Computed values

Formula & Space group & Case & lab value & Functional & Result \\
\hline
MoTe2 & - & sheet & - & HSE06@PBE & calculated band gap 1.53 eV \\
hexagonal lanthanum oxide & P-3m1 & under +1.5% of biaxial strain in the (0001) plane & unstrained La2O3 (P-3m1): band gap 5.4 eV (single crystal, optical absorption edge) & HSE03 & calculated widest gap near the Fermi level 4.883 eV; calculated gap between filled and empty levels 4.883 eV \\
Hg$_2$ZnS$_2$Se & P3m1 & $\mathrm{Br_{S}}$ center (next to 4 Hg), 25% Br & - & DFT (PBE) & lattice constant a 4.168 Å; lattice constant c 10.92 Å; mean distance from the doped site to its 4 nearest neighbours 2.973 Å; change in volume per atom 6.013 % \\
ordered GaAs$_{0.2}$Sb$_{0.8}$(100) slab & I-4m2 & 6.5 Å film & - & DFT (PBE) & surface energy 0.48 J/m2 \\